Calculated properties

## GaB₃As₂Sb₂ in P3m1, -0.8% uniaxial strain along [0001]
PBEsol results
lattice constant a: 3.676 Å
lattice constant c: 12.19 Å
density: 5.769 g/cm³
mean distance to the nearest neighbour: 2.172 Å
shortest distance from As to its first shell of neighbours: 2.070 Å
longest distance from As to its first shell of neighbours: 2.344 Å

## ordered Mg₀.₅Zn₀.₅O in P3m1, +3.6% uniaxial strain along [0001]
PBE results
lattice constant a: 3.267 Å
lattice constant c: 5.395 Å
density: 4.053 g/cm³
mean distance to the nearest neighbour: 2.003 Å
shortest distance from Mg to its first shell of neighbours: 1.989 Å
longest distance from Mg to its first shell of neighbours: 2.022 Å

## VTi₂S₂Se₄ in P3m1
PBE+D3(BJ) results
lattice constant a: 3.391 Å
lattice constant c: 17.27 Å
density: 5.085 g/cm³
mean distance to the nearest neighbour: 2.462 Å
shortest distance from Ti to its first shell of neighbours: 2.397 Å
longest distance from Ti to its first shell of neighbours: 2.546 Å

## Sc₅YN₆ in P3̄m1, +2.4% biaxial strain in the (0001) plane
PBEsol results
lattice constant a: 3.286 Å
lattice constant c: 15.55 Å
density: 4.541 g/cm³
mean distance to the nearest neighbour: 2.290 Å
shortest distance from N to its first shell of neighbours: 2.281 Å
longest distance from N to its first shell of neighbours: 2.375 Å

## hcp Ag in P63/mmc, +0.5% uniaxial strain along [0001]
PBE results
lattice constant a: 2.933 Å
lattice constant c: 4.807 Å
density: 10.01 g/cm³
mean distance to the nearest neighbour: 2.933 Å
shortest distance from Ag to its first shell of neighbours: 2.933 Å
longest distance from Ag to its first shell of neighbours: 2.940 Å
experiment: unstrained Ag (Fm-3m): density = 10.49 g/cm³ (at STP); unstrained Ag (P63/mmc): a = 2.93, c = 4.79 Å (diffraction)

## In3AlN2Sb2 in Cmm2, at 2 GPa
r2SCAN results
lattice constant a: 6.701 Å
lattice constant b: 8.521 Å
lattice constant c: 6.050 Å
density: 6.180 g/cm³
mean distance to the nearest neighbour: 2.215 Å
shortest distance from N to its first shell of neighbours: 1.846 Å

## Sn₃CGe₂ in I4̄m2
PBE results
lattice constant a: 4.111 Å
lattice constant c: 17.71 Å
density: 5.697 g/cm³
mean distance to the nearest neighbour: 2.490 Å
shortest distance from Ge to its first shell of neighbours: 2.624 Å
longest distance from Ge to its first shell of neighbours: 2.633 Å

## GaIn₂P₂As in Imm2
PBE results
lattice constant a: 4.145 Å
lattice constant b: 4.162 Å
lattice constant c: 17.74 Å
density: 4.734 g/cm³
mean distance to the nearest neighbour: 2.517 Å

## TiNiSi4 in R-3m
PBEsol results
lattice constant a: 3.641 Å
lattice constant c: 22.64 Å
density: 4.195 g/cm³
mean distance to the nearest neighbour: 2.353 Å

## MoSi2-type CuHf₂ in I4/mmm
PBEsol results
lattice constant a: 3.135 Å
lattice constant c: 11.00 Å
density: 12.92 g/cm³
mean distance to the nearest neighbour: 2.803 Å
experiment: a = 3.164, c = 11.153 Å (C11b)

## Pb₃F₅I in Cmc2₁, at 1.5 GPa
PBEsol results
lattice constant a: 4.227 Å
lattice constant b: 7.306 Å
lattice constant c: 22.09 Å
density: 8.214 g/cm³
mean distance to the nearest neighbour: 2.520 Å
shortest distance from Pb to its first shell of neighbours: 2.302 Å

## SnInAg₂ in P3m1, +0.8% biaxial strain in the (0001) plane
PBEsol results
lattice constant a: 3.168 Å
lattice constant c: 19.50 Å
density: 8.804 g/cm³
mean distance to the nearest neighbour: 2.941 Å
shortest distance from Sn to its first shell of neighbours: 2.975 Å
longest distance from Sn to its first shell of neighbours: 3.475 Å